DFT results

Experimentally, CuInSe2 (I-42d) at ambient pressure has a highest zone-centre phonon of 212 cm⁻¹ (unpolarised far-infrared reflectivity). When alpha-CuInSe2 (at 1 GPa) is calculated with DFT (PBE) (remark: without LO-TO splitting), the top zone-centre optical mode is 203 cm-1.
When ordered CdSe0.5S0.5 (space group P-4m2) (+1% uniaxial strain along [100]) is calculated with DFT (PBEsol) (remark: without LO-TO splitting), the top zone-centre optical mode is 251 cm-1.
We ran DFT (PBE) on TiSiO4 (space group Cmmm) (+1.6% biaxial strain in the (001) plane) (remark: without LO-TO splitting) and found that its top zone-centre optical mode is 798 cm-1.
When ordered Rb0.5Na0.5F (space group R-3m) is calculated with DFT (PBE) (remark: without LO-TO splitting), the top zone-centre optical mode is 267 cm-1.
When In2GaPAs2 (space group Imm2) (+1% biaxial strain in the (100) plane) is calculated with DFT (PBE) (remark: without LO-TO splitting), the top zone-centre optical mode is 300 cm-1.
When cobalt nickel arsenide (CoNiAs2) (space group P-3m1) (-2.4% uniaxial strain along [11-20]) is calculated with vdW-DF2 (remark: without LO-TO splitting), the top zone-centre optical mode is 202 cm-1.
Experiment gives unstrained Te (P3121) a highest zone-centre phonon of 141.2 cm⁻¹ (powder, Raman). We ran r2SCAN+D3(BJ) on trigonal Te (space group P3_221) (+0.8% biaxial strain in the (0001) plane) (remark: without LO-TO splitting) and found that its top zone-centre optical mode is 140 cm-1.
When Mg2TiGeSe6 (space group R3) is calculated with MACE-MPA-0 (machine-learned potential) (remark: without LO-TO splitting), the top zone-centre optical mode is 237 cm-1.